Calculations on hcp Y (P63/mmc) (at 4 GPa) with PET-MAD-S 1.6 (machine-learned potential) yield an average volume per atom of 30.3 Å³/atom. Experiment gives Y (P63/mmc) at ambient pressure a volume of 33.18 Å³/atom (diffraction). With r²SCAN, we obtain for orthorhombic WNi (Pmm2) (remark: doubtful: it includes the strain energy of another functional's geometry) a formation enthalpy of 0.15 eV per atom. Calculations on hcp Li with MEAM (force field) yield an average volume per atom of 21.3 Å³/atom. Experimentally, it has a volume of 21.34 Å³/atom (78 K, diffraction). With r2SCAN+D4, we obtain for trigonal GaCuO$_2$ (P3m1) (remark: doubtful: it includes the strain energy of another functional's geometry) a formation enthalpy of -1.21 eV per atom. Calculations on AlTa$_3$C$_2$ MAX phase (+2% biaxial strain parallel to (0001)) with GGA-PBEsol yield a density of states within about 0.4 eV of the Fermi energy of 0.262 states/eV per atom, a total energy per atom referenced to zero strain of 15.17 meV atom⁻¹ and a half-trace of the in-plane stress tensor (compression negative) of 8.588 GPa. Calculations on rhombohedral ZnAlInO$_4$ (R3m) (+1% biaxial strain parallel to (0001)) with GGA-PBE yield a CBM effective mass of 0.24 m0. Calculations on inverse Heusler CoTi$_2$Si with PET-OMat-S (machine-learned potential) yield a formation enthalpy of -0.37 eV per atom. With PBEsol+D3(BJ), we obtain for wurtzite AlN a directional harmonic mean hole mass ⟨1/m$_h$*⟩⁻¹ of 0.647 m0. With GGA-PBEsol, we obtain for rhombohedral ZnMgO$_2$ (R$\bar{3}$m) (-1.2% biaxial strain parallel to (0001)) a lowest zone-center optical phonon frequency (negative if imaginary) of 169.6 1/cm, a ⟨ε$_∞$⟩ of 3.990, a zero-frequency electronic refractive index (directional average) of 1.998 and an optical birefringence (extraordinary minus ordinary) of -0.005. Calculations on Ag2MnSnS4 (I-42m) (+2% biaxial strain in the (001) plane) with revTPSS yield a calculated E$_g$ of 0.00 eV. Experimentally, unstrained Ag2MnSnS4 (monoclinic) has a band gap of 2.0 eV. With GGA-PBEsol, we obtain for orthorhombic Sr$_2$Li$_2$CTe (Pmn2$_1$) (+1.6% uniaxial strain parallel to [100]) a unit cell dimension a of 4.175 Å, a cell parameter along the b axis of 7.501 Å, a c-axis length of 8.369 Å, a crystallographic density D$_x$ of 4.165 g cm⁻³, a nearest-neighbor distance averaged over all atoms of 2.531 Å and a shortest Te–X distance (X in the first shell) of 2.787 Å. Calculations on trigonal Ag$_2$BiAsSnS$_6$ (P312) with LDA yield a formation enthalpy of -0.26 eV per atom. With GGA-PBE, we obtain for tetragonal Au$_3$Li (I4/mmm) (+1.5% biaxial strain parallel to (001)) a unit cell dimension a of 4.068 Å, a c-axis length of 8.228 Å, a crystallographic density D$_x$ of 14.58 g cm⁻³, a nearest-neighbor distance averaged over all atoms of 2.876 Å, a shortest Au–X distance (X in the first shell) of 2.876 Å and a distance from gold to the furthest atom in its first coordination sphere of 2.893 Å. Calculations on trigonal WTaS$_3$Te (P3m1) with PBE+D3(BJ) yield an average volume per atom of 19.6 Å³/atom. With PET-OMAD-S (machine-learned potential), we obtain for Zn2SSe (P3m1) a formation enthalpy of -0.74 eV per atom. With rev-vdW-DF2, we obtain for W2Mo2Se5Te3 (P3m1) (-3% uniaxial strain along [11-20], other dimensions held) (remark: doubtful: the gap is so narrow that the bands may be inverted) a directional harmonic mean hole mass ⟨1/m$_h$*⟩⁻¹ of 1.954 m0.